DFT results

crystal, space group, case, functional, result, lab value
Rb2GeS3, C2/m, -, HSE06+D3, formation energy -1.12 eV atom⁻¹, -
triclinic Y8ReSi7O28, No. 1, -, r²SCAN, calculated band gap 1.29 eV, -
orthorhombic AcPd2Al5(103) surface, No. 71, -, the study of adsorption in HSE06 (starting from r2SCAN's structures), HSE06 adsorption energy of Cl -1.911 eV, -
V3Cr3Si2, R32, -, r²SCAN, ρ_calc 6.35 g/cc; decomposition energy (negative if stable) 5 meV atom⁻¹; E_coh 4.62 eV atom⁻¹; total density of states (TDOS) at E_F 0.43 per eV per atom, -
hexagonal Zr2Ga2AlC4, No. 194, -, r²SCAN, ρ_calc 5.98 g/cc; E_coh 6.00 eV atom⁻¹; total density of states (TDOS) at E_F 0.116 per eV per atom, -
rhombohedral BiAlO3, -, interstitial Bi (Bi_i), "the study of a defect (r2SCAN, against HSE06's band edges)", "formation energy of the defect with the Fermi level at mid-gap, under growth conditions that favour it 7.31 eV; interstitial E_f at E_F = E_g/2 (elemental chemical potential) 7.31 eV", -
tetragonal AgHg2AlS4, No. 121, Na at an interstitial site (Na_i), "the study of a defect (r2SCAN, against HSE06's band edges)", "formation energy of the defect with the Fermi level at mid-gap, under growth conditions that favour it 0.57 eV; interstitial E_f at E_F = E_g/2 (elemental chemical potential) -1.47 eV", -
Nb2BS MAX phase, -, -, r2SCAN+D4, bulk modulus B 196 GPa, -
orthorhombic Ba8CdZn15O24(111) surface, No. 42, -, r²SCAN, surface energy γ 0.91 J m⁻², -
HfCu2, P6/mmm, -, r²SCAN, V/N 14.8 A^3/atom, -
ZnH2C4O4, C2/c, Tl on Zn's site, "r2SCAN, against HSE06's band edges", donor transition level below the conduction band minimum 2.12 eV; acceptor level above the VBM 2.88 eV; deepest defect level measured from the nearest band edge 2.12 eV; defect emission peak energy 1.57 eV; classical capture barrier height in the configuration coordinate diagram 0.62 eV, -
CsTaWO6, Imma, -, r2SCAN+rVV10, calculated band gap 3.26 eV, "CsTaWO6 (alloy, Fd-3m): band gap 3.5 eV (diffuse reflectance)"
triclinic Pt2Cu13(221) surface, No. 2, -, r²SCAN, surface energy γ 1.56 J m⁻², -
orthorhombic Ba2YInSe5, No. 36, -, r2SCAN+rVV10, calculated band gap 1.57 eV, "band gap 2.31 eV (powder, diffuse reflectance)"
cubic GdAlF6, No. 225, -, r²SCAN, formation energy -4.09 eV atom⁻¹, -
Ti4MoCo, Cmmm, (010) surface, r²SCAN, E_vac − E_F 3.61 eV, -
Ti3Nb2C4, C2/m, (31-2) surface, RPBE, adsorption energy of atomic hydrogen at the GGA-RPBE level -0.85 eV, -
orthorhombic Zr2AlSi(001) surface, No. 38, sites: 1, "RPA, on RPBE's structures", adsorption energy ΔE_ads of H at the random-phase approximation (RPA) level -0.54 eV, -
orthorhombic LaY3Sb4, No. 65, -, r2SCAN+rVV10, ρ_calc 6.00 g/cc; decomposition energy (negative if stable) 12 meV atom⁻¹; E_coh 4.98 eV atom⁻¹; total density of states (TDOS) at E_F 0.10 per eV per atom, -
LaSc15In32O72, P3, -, HSE06, calculated band gap 3.96 eV, -
rhombohedral Li2Mg3Si2(01-15) surface, No. 160, -, r2SCAN+rVV10, surface energy γ 0.92 J m⁻², -
orthorhombic MoRhP, No. 62, -, r²SCAN, ρ_calc 9.39 g/cc; decomposition energy (negative if stable) 16 meV atom⁻¹; E_coh 5.46 eV atom⁻¹; total density of states (TDOS) at E_F 0.34 per eV per atom, -
Hf6Co16Ge7, Fm-3m, -, r2SCAN+rVV10, total magnetic moment per atom 0.00 Bohr magnetons per atom, -
monoclinic HfSi2O6, No. 15, -, r²SCAN, ρ_calc 4.66 g/cc; decomposition energy (negative if stable) 78 meV atom⁻¹; E_coh 6.87 eV atom⁻¹, -